Formula & Symmetry & Case & Functional & Remark & Result & measured \\
\hline
TaRuCoZn & #216 & neutral vacant Ru site, 32-atom host supercell & HISS & - & density of states within about 0.4 eV of the Fermi energy 0.214 states/eV per atom & - \\
Sn$_{8}$Ge$_{3}$Si$_{5}$ & #6 & Bi on the Sn site (site 7 of 8), 1/16 substitution & DFT-r2SCAN & - & density of states within about 0.4 eV of the Fermi energy 0.153 states/eV per atom & - \\
Cs$_{2}$GeF$_{2}$Br$_{4}$ & #139 & - & DFT-r2SCAN & - & atomic volume 33 Å³ per atom & - \\
(11$\bar{2}$0) TaNbInC surface & #187 & 6.3 Å slab & DFT-PBEsol & - & surface energy γ 2.5 J m-2 & - \\
PtAg5 & P4/mmm & (110) surface, 4.0 Å film & DFT-PBEsol & - & surface energy γ 1.3 J m-2 & - \\
MnAl & #221 & Sc on the Mn site, 1/16 substitution & DFT-r2SCAN & - & density of states within about 0.4 eV of the Fermi energy 0.627 states/eV per atom; degree of spin polarisation around E$_{F}$ -19.87 %; total magnetic moment per cell 41.79 μB; largest on-site spin moment 2.969 μB & - \\
SrCa$_{3}$Pt & #221 & Ag on the Pt site, doped with 25% silver & DFT-HSE06 & - & density of states within about 0.4 eV of the Fermi energy 0.636 states/eV per atom & - \\
Ti$_{4}$Co$_{7}$Ge$_{6}$ & #229 & Re on the Ti site, 1/8 substitution & DFT-PBEsol & - & substitution energy E$_{sub}$ 2.8 eV & - \\
(110) InAlP$_{2}$ surface & #122 & 6.0 Å slab & N12 & - & theoretical bandgap 0.6 eV & Al0.5In0.5P (alloy, F-43m): smallest direct gap = 2.69 eV (film, 5 K) \\
Nb10Ga6C & P-31m & - & DFT-HSE06 & - & density of states within about 0.4 eV of the Fermi energy 0.451 states/eV per atom & - \\
ScV2Ga4 & I4/mmm & neutral Ga vacancy, 28-atom cell, from the pure elements & DFT-PBEsol & - & E$_{form}$ 2.5 eV & - \\
ZnGa2SnN4 & Pmm2 & - & GAM & - & Hill-averaged shear modulus G$_{H}$ 80.42 GPa; Hill-averaged Young's modulus 199.6 GPa; polycrystalline Poisson's ratio ν (Hill average) 0.241; polycrystalline longitudinal elastic wave velocity v$_{l}$ 6.313 km s⁻¹; S-wave velocity of the polycrystalline material 3.688 km s⁻¹; elastic-constant Debye temperature T$_{D}$ 513.6 K & - \\
(11$\bar{2}$0) FePtPdNi surface & #160 & 4.0 Å slab & PBEsol+DMFT & - & largest long-lived d-shell local moment in the paramagnetic state 2.912 μB; maximum instantaneous local moment of a d shell 3.026 μB & - \\
Ga$_{4}$PAsSb$_{2}$ & #82 & N on the P site, 1/4 substitution & DFT-HSE06 & - & theoretical largest energy gap near the Fermi level 0.764 eV; theoretical energy gap between occupied and unoccupied states 0.764 eV & - \\
Ga$_{4}$Al$_{2}$N$_{5}$P & #8 & S on the P site, 1/6 substitution & DFT (LDA) & doubtful: it includes the strain energy of another functional's geometry & substitution energy E$_{sub}$ -0.7 eV & - \\
V3C & - & (100) film, about 8 Å thick & GAM & - & net magnetization 0.3 μB/atom & - \\
(100) Sc$_{3}$Se$_{2}$S surface & #71 & 5.6 Å slab & DFT-PBEsol & - & work function φ 3.1 eV & - \\
K$_{6}$CuSi$_{2}$O$_{8}$ & #2 & F on the O site (site 4 of 4), 1/16 substitution & SevenNet-0+D3(BJ) (machine-learned potential) & - & substitution energy E$_{sub}$ -0.9 eV & - \\
Mg2LaCo9 & R-3m & Fe substituting for Co (6-fold site), 11.1% Fe & PBEsol+DMFT & - & largest long-lived d-shell local moment in the paramagnetic state 1.773 μB; maximum instantaneous local moment of a d shell 2.290 μB & - \\
(11$\bar{2}$0) RbZnP surface & #194 & 4.1 Å slab & optPBE-vdW & doubtful: it includes the strain energy of another functional's geometry & surface energy γ 0.4 J m-2 & - \\
Hg$_{5}$BiTe$_{6}$ & #1 & pair in the close arrangement & DFT (LDA) & doubtful: it includes the strain energy of another functional's geometry & pair association energy (negative favors association) -0.436 eV & - \\
Hf2Zr3Se10 & C2/m & sheet, 1 layer & HSE06+D3 & - & IP 6.1 eV & - \\
CsRb$_{2}$K$_{2}$LiBi$_{2}$ & #166 & - & TPSS & - & atomic volume 44 Å³ per atom & - \\
Mo2CuAl9 & P312 & neutral Mo vacancy (next to 12 Al), 36-atom cell, from the pure elements & DFT-HSE06 & doubtful: it includes the strain energy of another functional's geometry & E$_{form}$ 3.2 eV & - \\